Computed values

compound & symmetry & case & functional & result & lab value \\
\hline
SrSe (strontium selenide) & Fm$\bar{3}$m, no. 225 & on the lattice of CaSe & WC & harmonic average of the effective mass of holes over crystal directions 0.361 m_e & - \\
HfTaN$_2$ (hafnium tantalum nitride) & P$\bar{6}$m2, no. 187 & - & DFT (PBEsol) & mean density of states in a window of roughly ±0.2 eV centred on E$_F$ 0.321 states/eV per atom; ⟨v$_F$⟩ 4.999 10⁵ m/s; orientationally averaged unscreened plasma frequency 4.537 eV; free-carrier plasma energy in the ab plane 3.693 eV; Drude ħω_p (c-axis component) 5.871 eV; bulk resistivity × MFP, directional mean 12.98 10⁻¹⁶ Ω m² & - \\
Ga & Cmce, no. 64 & +0.5% uniaxial strain along [100] & DFT (PBE) & V/N 20.7 Å³/atom & unstrained Ga (Cmce): volume = 19.47 Å³/atom (diffraction) \\
sphalerite ZnSe & - & +1% biaxial strain in the (111) plane & DFT (PBE) & softest optical mode frequency at q = 0 (negative if unstable) 188.3 cm⁻¹ & - \\
ZB InP & - & -2.25% uniaxial strain along [001] & GLLB-SC & electron effective mass m* 0.08 m_e & unstrained InP (F-43m): electron mass = 0.078 m_e (Γ valley) \\
2H-ZnS & - & +2% biaxial strain in the (0001) plane & DFT (PBEsol) & V/N 19.7 Å³/atom & unstrained ZnS (P63mc): volume = 19.81 Å³/atom (diffraction) \\
C15 CaPt$_2$ & Fd$\bar{3}$m, no. 227 & - & DFT (PBEsol) & density 13.00 g/cm^3; mean nearest-neighbour distance 2.843 Å; cell parameter a 7.604 Å; ⟨d$_{NN}$⟩ (Ca site, 16-fold coordination) 3.187 Å & a = 7.629 Å (C15 Cu2Mg type) \\
C & Fd$\bar{3}$m, no. 227 & +1.6% biaxial strain in the (001) plane & WC & V/N 5.9 Å³/atom & unstrained C (Fd-3m): volume = 5.67 Å³/atom (293 K, diffraction) \\
Si2GeSn & P-4m2 & -1% biaxial strain in the (001) plane & DFT (PBEsol) & Debye characteristic temperature from elastic data 374.4 K & - \\
intermetallic AgCuRu & P3m1, no. 156 & - & DFT (PBEsol) & ΔH$_f$ 0.34 eV per atom & - \\
O1-LiTiS$_2$ & - & +0.8% biaxial strain in the (11-20) plane & DFT-LDA & mean density of states in a window of roughly ±0.2 eV centred on E$_F$ 0.478 states/eV per atom; ⟨v$_F$⟩ 3.968 10⁵ m/s; strain energy 0.911 meV atom⁻¹; mean in-plane stress (negative in compression) 1.316 GPa & - \\
L12 LaPd$_3$ & Pm$\bar{3}$m, no. 221 & -3.6% biaxial strain in the (001) plane, other dimensions held & r2SCAN meta-GGA & ⟨v$_F$⟩ 8.141 10⁵ m/s; orientationally averaged unscreened plasma frequency 4.784 eV; free-carrier plasma energy in the ab plane 4.751 eV; Drude ħω_p (c-axis component) 4.848 eV; bulk resistivity × MFP, directional mean 18.35 10⁻¹⁶ Ω m²; ρ$_{0λ}$ within the basal plane 18.61 10⁻¹⁶ Ω m² & - \\
Ga$_2$AlSb$_3$ (gallium aluminum antimonide) & I$\bar{4}$m2, no. 119 & - & HSE06@PBE & computed VBM–CBM gap 1.02 eV & - \\
B20 PtAl & P2$_1$3, no. 198 & - & DFT (PBEsol) & λ$_{ep}$ 0.164; 300 K electron mean free path 17.66 nm & - \\
intermetallic TiRuAgAl & I$\bar{4}$m2, no. 119 & - & r2SCAN meta-GGA & computed VBM–CBM gap 0.00 eV & - \\
antifluorite Na$_2$S & Fm$\bar{3}$m, no. 225 & -2% biaxial strain in the (001) plane & DFT (PBEsol) & bulk modulus B$_0$ 33 GPa & unstrained Na2S (antifluorite, Fm-3m): bulk modulus = 49.4 GPa \\